Calculated properties

Calculations on Y4N2SeS2 [C2/m] with r²SCAN yield a D_calc of 4.44 g/cm3, a signed distance to the hull of all other phases (positive above) of 19 meV atom⁻¹ and an atomization energy per atom of 6.01 eV/atom.
Calculations on rhombohedral PbSn6GeS8 [#146] (light: lamp, lifetime: 1, gap: HSE06, bands: semilocal) with a photovoltaic cell's simulation (drift-diffusion, with HSE06's gap and AMSET on r2SCAN's bands) yield a PCE under the lamp of 24.6 %, a V_oc under lamp light of 0.70 V, a J_sc/P_in under the lamp of 464 mA/W and a PV cell fill factor in lamplight of 75 %.
With r2SCAN+rVV10, we obtain for orthorhombic Y4O5 [#24] a net magnetization of 0.00 Bohr magnetons per atom.
With r²SCAN, we obtain for trigonal NiIn2Te4 [#164] a bulk modulus of 20 GPa.
With r2SCAN+U+rVV10, we obtain for Co2In2ZrTeO10 [P21] a D_calc of 6.53 g/cm3.
With r²SCAN, we obtain for hexagonal Mg2Fe6Ni6As7 [#174] a net magnetization of 0.24 Bohr magnetons per atom.
Calculations on orthorhombic ferric oxide [#51] with r2SCAN+U yield a bulk modulus of 142 GPa. Experimentally, Fe2O3 (hematite, R-3c) has a bulk modulus of 202.7 GPa (polycrystal, 298 K, isothermal, ultrasonic interferometry).
Calculations on monoclinic Na4Ni3AuF12 [#14] with r²SCAN yield a mean atomic volume of 12.0 Å³ per atom.
With r2SCAN+rVV10, we obtain for trigonal BaTi2Se5 [#164] a formation energy of -1.56 eV/atom.
Calculations on trigonal NiAlSb [#164] with r2SCAN+rVV10 yield a mean atomic volume of 18.5 Å³ per atom.
Calculations on orthorhombic BaSnNbN3 [#19] with r²SCAN yield a D_calc of 5.66 g/cm3, a signed distance to the hull of all other phases (positive above) of 26 meV atom⁻¹ and an atomization energy per atom of 5.21 eV/atom.
Calculations on trigonal SnAt2 [#164] with r²SCAN yield a formation energy of -0.38 eV/atom.
With r²SCAN, we obtain for the (20-21) facet of hexagonal Ca4Mg3H14 [#189] a surface formation energy of 0.70 J m-2.
Calculations on CoSnF7 [P21/c] with HSE06+D3 yield a formation energy of -2.38 eV/atom.
With r²SCAN, we obtain for tetragonal Cs5KAsI3 [#129] a theoretical band-gap energy of 1.10 eV.
Calculations on rhombohedral SiB2CS2 [#166] with HSE06 yield a theoretical band-gap energy of 2.48 eV.
Calculations on Sc3InN4 [Amm2] with r²SCAN yield a site magnetic moment (max.) of 0.63 Bohr magnetons, a volume magnetization μ_0M of 0.00 T, an absolute spin polarisation at the Fermi level of 0.00 % and an energy of the lowest non-ferromagnetic order relative to the ferromagnetic state of -14 meV per magnetic atom.
Calculations on monoclinic hafnium molybdate [#15] with r2SCAN+rVV10 yield a formation energy of -2.53 eV/atom.
Calculations on orthorhombic CoFeO(PO4) [#62] with r2SCAN+U yield a mean atomic volume of 11.0 Å³ per atom. Measurements on it find a volume of 10.90 Å³/atom (diffraction).
Calculations on triclinic Fe4Mo2O9 [#2] with r2SCAN+U yield an energy of the lowest non-ferromagnetic order relative to the ferromagnetic state of -270 meV per magnetic atom.
With r2SCAN+U+rVV10, we obtain for triclinic Fe9O11(OH)4Br [#1] a shear modulus of elasticity of 24 GPa and a tensile modulus of 63 GPa.
Calculations on orthorhombic Mg2SbN3 [#37] (NM calculation) with r²SCAN yield a D_calc of 3.52 g/cm3 and an atomization energy per atom of 3.74 eV/atom.
Calculations on orthorhombic SrAg3GaSe4 [#29] with r²SCAN yield a theoretical band-gap energy of 1.38 eV.
With r2SCAN+rVV10, we obtain for rhombohedral CuCoSe2 [#160] a site magnetic moment (max.) of 2.13 Bohr magnetons, a volume magnetization μ_0M of 0.00 T, an absolute spin polarisation at the Fermi level of 0.00 % and an energy of the lowest non-ferromagnetic order relative to the ferromagnetic state of -24.4 meV per magnetic atom.